Formula  Symmetry  Case  experiment  Theory  Result
RuAl7 intermetallic  #12  at 3 GPa  -  DFT (PBEsol)  unit-cell parameter a 9.451 Å; cell length b 5.482 Å; lattice parameter c 4.814 Å; theoretical density 4.089 g/cc; mean nearest-neighbor separation 2.684 Å; mean distance between the ruthenium site and the 12 closest atoms 2.730 Å
Sc3P2 (scandium phosphide)  #83  -1.5% biaxial strain in the (001) plane  -  DFT (PBE)  unit-cell parameter a 9.957 Å; lattice parameter c 3.805 Å; theoretical density 3.466 g/cc; mean nearest-neighbor separation 2.597 Å; minimum first-shell coordination distance d_min of Sc 2.540 Å; longest Sc–neighbour distance in the first coordination sphere 3.031 Å
HgMgSe2 (mercury magnesium selenide)  #156  at 1 GPa  -  DFT (PBE)  unit-cell parameter a 4.317 Å; lattice parameter c 6.988 Å; theoretical density 5.636 g/cc; mean nearest-neighbor separation 2.615 Å; mean distance between the magnesium site and the 4 closest atoms 2.596 Å
Mg2ZnO3 (magnesium zinc oxide)  #71  -  -  DFT (PBEsol)  unit-cell parameter a 2.996 Å; cell length b 4.229 Å; lattice parameter c 8.970 Å; theoretical density 4.733 g/cc; mean nearest-neighbor separation 2.103 Å; minimum first-shell coordination distance d_min of Zn 2.114 Å
Al5GaAs4Sb2  #1  -2% biaxial strain in the (100) plane  -  DFT (PBE)  unit-cell parameter a 7.254 Å; cell length b 7.080 Å; lattice parameter c 7.080 Å; theoretical density 4.148 g/cc; mean nearest-neighbor separation 2.500 Å; minimum first-shell coordination distance d_min of As 2.472 Å
ZrGeTe4  #36  -  a = 3.986, b = 15.95, c = 11.021 Å (orthorhombic layered, single crystal XRD, on the paper's own axes)  r²SCAN+D3(BJ)  unit-cell parameter a 4.006 Å; cell length b 16.16 Å; lattice parameter c 11.06 Å; theoretical density 6.256 g/cc; mean nearest-neighbor separation 2.732 Å; minimum first-shell coordination distance d_min of Ge 2.682 Å
Cs2PdI6 (cesium palladium iodide)  #139  -  a = 8.987, c = 9.24 Å (single crystal, single-crystal X-ray diffraction)  r2SCAN meta-GGA  unit-cell parameter a 9.123 Å; lattice parameter c 9.218 Å; theoretical density 4.908 g/cc; mean nearest-neighbor separation 2.999 Å
NaMnF4 (sodium manganese fluoride)  #14  spins alternating (001) planes  NaMnF4 (P21/c): a = 5.736, b = 4.892, c = 5.748 Å (single crystal, single-crystal X-ray diffraction, on the paper's own axes)  DFT (PBE)  unit-cell parameter a 5.849 Å; cell length b 4.981 Å; lattice parameter c 5.943 Å; theoretical density 3.118 g/cc; mean nearest-neighbor separation 1.937 Å
Pt6TiSi2 (platinum titanium silicide)  #174  at 9 GPa  -  DFT (PBEsol)  unit-cell parameter a 6.655 Å; lattice parameter c 3.331 Å; theoretical density 16.56 g/cc; mean nearest-neighbor separation 2.483 Å
SrCaCu2O4 (strontium calcium copper oxide)  #123  -1% biaxial strain in the (110) plane  -  DFT (PBEsol)  unit-cell parameter a 3.848 Å; lattice parameter c 6.520 Å; theoretical density 5.484 g/cc; mean nearest-neighbor separation 2.074 Å; minimum first-shell coordination distance d_min of Sr 2.580 Å; longest Sr–neighbour distance in the first coordination sphere 2.580 Å
TiPtSi2 (titanium platinum silicide)  #31  +1.5% biaxial strain in the (001) plane  -  DFT (PBE)  unit-cell parameter a 4.103 Å; cell length b 5.742 Å; lattice parameter c 5.044 Å; theoretical density 8.359 g/cc; mean nearest-neighbor separation 2.549 Å; minimum first-shell coordination distance d_min of Ti 2.604 Å
α-quartz SiO2  P3121  at 20 GPa  SiO2 (α-quartz, P3121) at ambient pressure: a = 4.91, c = 5.4 Å; SiO2 (β-quartz (low-temperature, trigonal), P3121) at ambient pressure: density 2.65 g/cm³ (298 K)  DFT (PBE)  unit-cell parameter a 4.463 Å; lattice parameter c 5.176 Å; theoretical density 3.352 g/cc; mean nearest-neighbor separation 1.606 Å; minimum first-shell coordination distance d_min of O 1.606 Å; longest O–neighbour distance in the first coordination sphere 1.619 Å
Ga2CS  #160  -1% uniaxial strain along [0001]  -  DFT (PBE)  unit-cell parameter a 3.515 Å; lattice parameter c 18.46 Å; theoretical density 4.628 g/cc; mean nearest-neighbor separation 2.082 Å; minimum first-shell coordination distance d_min of Ga 1.960 Å; longest Ga–neighbour distance in the first coordination sphere 2.059 Å
selenium monosulfide (SeS)  #3  at 4.5 GPa  SeS (phase not stated) at ambient pressure: density 3.2 g/cm³  PBE+D3(BJ)  unit-cell parameter a 4.854 Å; cell length b 3.758 Å; lattice parameter c 6.606 Å; theoretical density 4.590 g/cc; mean nearest-neighbor separation 2.225 Å; longest S–neighbour distance in the first coordination sphere 2.324 Å
zirconium titanate (ZrTiO4)  #115  at 8 GPa  ZrTiO4 (orthorhombic, Pbcn) at ambient pressure: density 5.15 g/cm³ (theoretical density from unit cell)  DFT (PBEsol)  unit-cell parameter a 3.447 Å; lattice parameter c 5.044 Å; theoretical density 5.628 g/cc; mean nearest-neighbor separation 1.977 Å; minimum first-shell coordination distance d_min of Zr 2.007 Å; longest Zr–neighbour distance in the first coordination sphere 2.007 Å
In4P3As  Amm2  +1% uniaxial strain along [001]  -  DFT (PBEsol)  unit-cell parameter a 4.181 Å; cell length b 8.360 Å; lattice parameter c 11.97 Å; theoretical density 4.978 g/cc; mean nearest-neighbor separation 2.559 Å; minimum first-shell coordination distance d_min of As 2.605 Å
zincblende cadmium(II) telluride  #216  at 4 GPa  CdTe (sphalerite, F-43m) at ambient pressure: a = 6.477 Å (298 K), density 5.8569 g/cm³ (298 K, X-ray density)  DFT (PBEsol)  unit-cell parameter a 6.323 Å; theoretical density 6.306 g/cc; mean nearest-neighbor separation 2.738 Å; minimum first-shell coordination distance d_min of Te 2.738 Å; longest Te–neighbour distance in the first coordination sphere 2.738 Å; relative change in volume ΔV/V0 -7.642 %
YCo3As3  Ama2  -  -  DFT (PBE)  unit-cell parameter a 16.89 Å; cell length b 6.754 Å; lattice parameter c 4.139 Å
Ru5Rh intermetallic  #12  +1.6% biaxial strain in the (001) plane  -  r2SCAN meta-GGA  unit-cell parameter a 14.16 Å; cell length b 2.723 Å; lattice parameter c 4.622 Å; theoretical density 12.05 g/cc; mean nearest-neighbor separation 2.662 Å; minimum first-shell coordination distance d_min of Rh 2.682 Å
CaPbSn2O6  Pmm2  at 2.5 GPa  -  DFT (PBE)  unit-cell parameter a 4.060 Å; cell length b 8.146 Å; lattice parameter c 4.157 Å; theoretical density 7.013 g/cc; mean nearest-neighbor separation 2.129 Å; mean distance between the tin site and the 6 closest atoms 2.061 Å
CsCrP2Se7  #5  -0.5% uniaxial strain along [100]  -  DFT (PBE)  unit-cell parameter a 9.182 Å; cell length b 10.31 Å; lattice parameter c 7.452 Å; theoretical density 3.802 g/cc; mean nearest-neighbor separation 2.396 Å; minimum first-shell coordination distance d_min of P 2.209 Å
manganese orthotitanate (Mn2TiO4)  #227  at 10 GPa  Mn2TiO4 (cubic spinel, Fd-3m) at ambient pressure: a = 8.68 Å (quenched from 1100-1200 C); Mn2TiO4 (β, cubic spinel, Fd-3m) at ambient pressure: density 4.49 g/cm³ (X-ray density)  DFT (PBEsol)  unit-cell parameter a 8.410 Å; theoretical density 4.952 g/cc; mean nearest-neighbor separation 1.912 Å; mean distance between the manganese site and the 6 closest atoms 2.091 Å
MgZnGe2O6  #8  -  -  r2SCAN meta-GGA  unit-cell parameter a 12.03 Å; cell length b 2.977 Å; lattice parameter c 6.270 Å; theoretical density 5.109 g/cc; mean nearest-neighbor separation 1.825 Å; lattice parameter β (conventional cell) 106.6 °
Ta2CN  #187  +2.4% uniaxial strain along [0001]  -  DFT (PBE)  unit-cell parameter a 2.993 Å; lattice parameter c 5.901 Å; theoretical density 14.07 g/cc; mean nearest-neighbor separation 2.265 Å; minimum first-shell coordination distance d_min of C 2.258 Å; longest C–neighbour distance in the first coordination sphere 2.258 Å